Simulation summary

When Ni2Co3In3 in P-62m is calculated with r2SCAN meta-GGA, the net magnetic moment is 0.67 μB per atom.
We ran SevenNet-0+D3(BJ) (machine-learned potential) on VPO5 (vanadium oxyphosphate) in #129 and found that its volume is 11.7 Å³ per atom. Experimentally, VPO5 (Pnma) has a volume of 11.87 Å³/atom (diffraction).